LDA run on AgSbS (C2/m) (remark: doubtful: it relaxed to a cell whose proportions differ from the given one's by over 8%; without LO-TO splitting) finished: highest zone-center phonon frequency = 266 cm-1
PET-OMAD-S (machine-learned potential) run on CdAg2SiSe3Te (Cm), biaxial ε∥ = -3%, (100) plane (remark: without LO-TO splitting) finished: highest zone-center phonon frequency = 410 cm-1
WC run on Fe2LiSi (Fm-3m) (remark: without LO-TO splitting) finished: highest zone-center phonon frequency = 539 cm-1
PBEsol run on Nb3IrPt2 (P4/mmm) (remark: without LO-TO splitting) finished: highest zone-center phonon frequency = 231 cm-1
PBEsol run on Pb3Ge5 (Amm2), biaxial ε∥ = +0.75%, (010) plane (remark: without LO-TO splitting) finished: highest zone-center phonon frequency = 232 cm-1
r2SCAN run on Ca4SSe3 (Cmmm) (remark: without LO-TO splitting) finished: highest zone-center phonon frequency = 268 cm-1
PBEsol run on Al2Au2SSe3 (C2) (remark: without LO-TO splitting) finished: highest zone-center phonon frequency = 379 cm-1
Stillinger-Weber (force field) run on Zn5S2SeTe2 (Cm), -1% biaxial strain in the (001) plane (remark: without LO-TO splitting) finished: highest zone-center phonon frequency = 436 cm-1
PET-OMAD-S (machine-learned potential) run on Ga4PAs2Sb (P-42m) (remark: without LO-TO splitting) finished: highest zone-center phonon frequency = 322 cm-1
r²SCAN+rVV10 run on AlB2N3 (Cm), uniaxially strained by -1% along [100] (remark: without LO-TO splitting) finished: highest zone-center phonon frequency = 1320 cm-1
PBEsol run on Zr3Cu2 (I4/mmm), at 4 GPa (remark: without LO-TO splitting) finished: highest zone-center phonon frequency = 242 cm-1
HSE06 run on AlCoIrNb (F-43m) (remark: without LO-TO splitting) finished: highest zone-center phonon frequency = 301 cm-1
r2SCAN run on NiZrSi4 (R-3m) (remark: without LO-TO splitting) finished: highest zone-center phonon frequency = 424 cm-1
HISS run on Ca2SrBaP2O (I4mm), uniaxially strained by -1% along [001] (remark: without LO-TO splitting) finished: highest zone-center phonon frequency = 395 cm-1
HSE12s run on TaSi (I41md) (remark: without LO-TO splitting) finished: highest zone-center phonon frequency = 395 cm-1
PBEsol run on C11b PdZr2, shear strain of +1.5% between the [110] and [001] directions (remark: without LO-TO splitting) finished: highest zone-center phonon frequency = 229 cm-1
optB88-vdW run on AgHTe (P21/m) (remark: without LO-TO splitting) finished: highest zone-center phonon frequency = 1650 cm-1
PBEsol run on Rh2RuCuTi8 (I4/mmm) (remark: without LO-TO splitting) finished: highest zone-center phonon frequency = 328 cm-1
HSEsol+SOC run on IrSi (P4/nmm) (remark: without LO-TO splitting) finished: highest zone-center phonon frequency = 408 cm-1
PET-MAD-S 1.6 (machine-learned potential) run on Heusler SnPd2Y (remark: without LO-TO splitting) finished: highest zone-center phonon frequency = 168 cm-1
PBEsol run on Ga2In3Sc3N8 (P2/m), biaxial ε∥ = -2.4%, (010) plane (remark: without LO-TO splitting) finished: highest zone-center phonon frequency = 657 cm-1
PBEsol run on GaNi2La (P63/mmc) (remark: without LO-TO splitting) finished: highest zone-center phonon frequency = 250 cm-1
LDA run on zinc-blende beryllium selenide (F-43m), under biaxial strain of +1% in the (001) plane, other dimensions fixed (remark: without LO-TO splitting) finished: highest zone-center phonon frequency = 508 cm-1; vs experimental value: BeSe (F-43m): highest zone-centre phonon = 501 cm⁻¹ (film, Raman scattering)
r²SCAN+D3(BJ) run on PH2F3 (Cmcm), under 1 GPa pressure (remark: doubtful: it relaxed to a cell whose proportions differ from the given one's by over 8%; without LO-TO splitting) finished: highest zone-center phonon frequency = 2669 cm-1
PBEsol run on gamma-caesium lead triiodide (Pnma), biaxial ε∥ = -1%, (001) plane (remark: without LO-TO splitting) finished: highest zone-center phonon frequency = 117 cm-1
PBEsol run on trinickel nitride (P-6m2) (remark: without LO-TO splitting) finished: highest zone-center phonon frequency = 540 cm-1
r2SCAN run on Bi4As2TeSe3 (Cm) (remark: without LO-TO splitting) finished: highest zone-center phonon frequency = 246 cm-1
WC run on AgY2Si (Fm-3m) (remark: without LO-TO splitting) finished: highest zone-center phonon frequency = 230 cm-1
rigid-ion Morse (force field) run on TiZrSr2O6 (C2/m) (remark: without LO-TO splitting) finished: highest zone-center phonon frequency = 914 cm-1
r2SCAN run on HfTi2Mo (Immm), on the lattice of HfTi2Cr (remark: without LO-TO splitting) finished: highest zone-center phonon frequency = 259 cm-1
r2SCAN run on lithium indium ditelluride (P-3m1), uniaxially strained by -1.5% along [11-20] (remark: without LO-TO splitting) finished: highest zone-center phonon frequency = 236 cm-1
SevenNet-0+D3(BJ) (machine-learned potential) run on YbCs2Cl4 (I4/mmm), biaxial ε∥ = +0.75%, (001) plane (remark: without LO-TO splitting) finished: highest zone-center phonon frequency = 229 cm-1